How well do first-principles methods describe C10H8Cl2N2O2 (Cc)?

Volume
- lab: 10.69 Å³/atom (93 K, diffraction)
- calculated, r²SCAN+rVV10: 10.37 Å³/atom